Computed values

rock-salt lutetium(III) nitride was studied in RPBE, where its volume equals 13.8 Å³/atom. Measurements on it find a volume of 13.53 Å³/atom (diffraction).
Within HSEsol, Heusler Mn$_2$VAl is found to have a formation energy of -0.35 eV/atom.